Simulation summary

HSE06 hybrid DFT run on ferroelectric lithium tantalate finished: calculated Eg (direct) = 5.45 eV; vs observed: smallest direct gap = 4.9 eV (298 K)
HSE06 with spin-orbit coupling run on orthorhombic KAg₁₁V₄O₁₆ [Pbca], r²SCAN-relaxed geometry finished: calculated Eg (direct) = 2.06 eV
rev-vdW-DF2 run on tetragonal CsPb₂Br₅ [I4/mcm] finished: calculated Eg (direct) = 3.19 eV
evGW0 run on orthorhombic Cs₂AgVS₄ [Fddd], r2SCAN+rVV10 optimized structure finished: calculated Eg (direct) = 3.47 eV
r2SCAN+U run on olivine lithium nickel phosphate finished: calculated Eg (direct) = 4.38 eV; vs observed: optical gap = 5.1 eV (powder, main absorption edge in diffuse reflectance)
r2SCAN+rVV10, corrected for spin-orbit coupling run on langbeinite thallium cadmium sulfate finished: calculated Eg (direct) = 4.90 eV
PBE0 run on spinel mercury chromium selenide finished: calculated Eg (direct) = 1.27 eV; vs observed: optical gap = 0.84 eV (spinel, 298 K)
AM05 run on zinc blende gallium arsenide finished: calculated Eg (direct) = 0.45 eV; vs observed: band gap = 1.42 eV (300 K, bulk)
BEEF-vdW run on rock-salt RbBr [Fm-3m] finished: calculated Eg (direct) = 4.21 eV; vs observed: band gap = 7.4 eV (rocksalt)
rev-vdW-DF2 run on orthorhombic BaLa₂In₂Se₇ [Pbam] finished: calculated Eg (direct) = 0.63 eV
HSE06 hybrid DFT run on enargite-type copper thiophosphate, r²SCAN-relaxed geometry finished: calculated Eg (direct) = 2.35 eV
G0W0@PBE run on α-Al2O3 [R-3c], on the r2SCAN structure finished: calculated Eg (direct) = 9.19 eV; vs observed: optical gap = 8.8 eV (corundum (alpha), 300 K, optical spectroscopy)
HSEsol run on marcasite-type osmium diphosphide finished: calculated Eg (direct) = 1.85 eV
r2SCANh run on rhombohedral nickel orthotellurate [R3] finished: calculated Eg (direct) = 3.15 eV; vs observed: band gap = 2.6 eV (single crystal, optical transmittance)
HSEsol run on monoclinic BaGa₂Ge₂O₈ [P2₁/c] finished: calculated Eg (direct) = 5.37 eV
PBE0 run on monoclinic K₃Ta₂AsS₁₁ [Cc] finished: calculated Eg (direct) = 3.61 eV; vs observed: optical gap = 2.21 eV (powder, electronic absorption spectroscopy)
HSE06+D3 run on cubic Tl₃TaS₄ [I4̄3m] finished: calculated Eg (direct) = 3.18 eV; vs observed: band gap = 2.6 eV
G0W0@PBE run on monoclinic Rb₃Ta₂AsS₁₁ [Cc], r2SCAN+rVV10 optimized structure finished: calculated Eg (direct) = 3.17 eV; vs observed: optical gap = 2.21 eV (powder, electronic absorption spectroscopy)
DFT (PBE) run on orthorhombic TlHgCl₃ [Pnma] (remark: it relaxed far from the starting structure) finished: calculated Eg (direct) = 2.90 eV; vs observed: band gap = 2.74 eV (single crystal, 292 K, optical absorption edge)
LC-ωPBE run on cubic perovskite barium zirconate, r²SCAN-relaxed geometry finished: calculated Eg (direct) = 10.39 eV; vs observed: smallest direct gap = 4.89 eV (cubic perovskite, UV-visible transmittance)
G0W0@HSE06 run on monoclinic KSb₅S₈ [Pc], r2SCAN+rVV10 optimized structure finished: calculated Eg (direct) = 2.53 eV; vs observed: optical gap = 1.82 eV (crystalline)
HSE06 hybrid DFT run on monoclinic gallium(III) selenide finished: calculated Eg (direct) = 2.10 eV; vs observed: band gap = 1.98 eV (β, 300 K, electrical)
HSEsol run on delta-cesium lead iodide finished: calculated Eg (direct) = 3.16 eV
AM05 run on cubic sodium bromate [P2₁3] finished: calculated Eg (direct) = 4.66 eV